Simulation summary

| crystal | symmetry | theory | remark | formation energy [eV/atom] | experimental value |
|---|---|---|---|---|---|
| 3R-tungsten disulfide | R3m | AM05 | doubtful: it includes the strain energy of another functional's geometry | -0.97 | WS2 (hexagonal, P63/mmc): formation enthalpy -259.4 kJ/mol (298 K) |
| Ag₃In₂CoO₆ | C2/m | LDA | doubtful: it includes the strain energy of another functional's geometry | -1.16 | - |
| BaSrHfTiO6 | Pmm2 | LDA | - | -3.66 | - |
| ordered Al₀.₅In₀.₅CuO₂ | C2/m | MACE-MPA-0 (machine-learned potential) | - | -1.68 | - |
| ordered BiOI₀.₅Cl₀.₅ | Pmn2₁ | r2SCAN+D3(BJ) | - | -1.23 | - |
| LiAgNi2O4 | P63/mmc | PBE+U | - | -1.07 | - |
| In₂GaP₂Sb | Imm2 | SCAN | - | -0.28 | - |
| ordered In₀.₅Al₀.₂₅Ga₀.₂₅P₀.₇₅As₀.₂₅ | Cm | r²SCAN | - | -0.48 | - |
| Na2LiSb3S6 | P2/m | GGA-PBEsol | doubtful: it includes the strain energy of another functional's geometry | -0.64 | - |
| MoReS₂Se₂ | P-6m2 | r2SCAN+D3(BJ) | doubtful: it includes the strain energy of another functional's geometry | -0.58 | - |
| YSc₄InN₆ | C2/m | PET-OMAD-S (machine-learned potential) | - | -1.65 | - |
| Sc₄In₃N₇ | R3m | GGA-PBE | - | -0.94 | - |
| LiNi₂Cu₃F₁₂ | Cmmm | PBE+U | - | -2.13 | - |
| FeCoB | Fmmm | LDA | doubtful: it includes the strain energy of another functional's geometry | -0.37 | - |
| NaBiF₄ (sodium bismuth fluoride) | R-3m | r²SCAN | - | -2.71 | - |
| ordered Sc₀.₈Al₀.₂N | I4/mmm | rSCAN | doubtful: it includes the strain energy of another functional's geometry | -2.00 | - |
| YTaO4 | I-4m2 | LDA | - | -3.57 | YTaO4 (M' monoclinic, P2/c): formation enthalpy -2067 kJ/mol, or -3.571 eV/atom (powder, 298 K, oxide melt solution calorimetry with literature oxide enthalpies) |
| ordered Cd₀.₇₅Hg₀.₂₅S₀.₂₅Te₀.₇₅ | Pm | GGA-PBEsol | - | -0.34 | - |
| WSeTe | P-6m2 | GGA-PBEsol | doubtful: it includes the strain energy of another functional's geometry | -0.22 | - |
| LaLuAl₂O₆ | Imm2 | WC | - | -3.45 | - |
| MoReSSe3 | P3m1 | PBE+D3(BJ) | - | -0.45 | - |
| NbMoCo2Si2 | Pmn21 | GGA-PBEsol | doubtful: it includes the strain energy of another functional's geometry | -0.66 | - |
| Ru3Ir | Pmm2 | r²SCAN | - | -0.05 | - |
| AgFeOSe | R3m | GGA-PBE | - | -0.30 | - |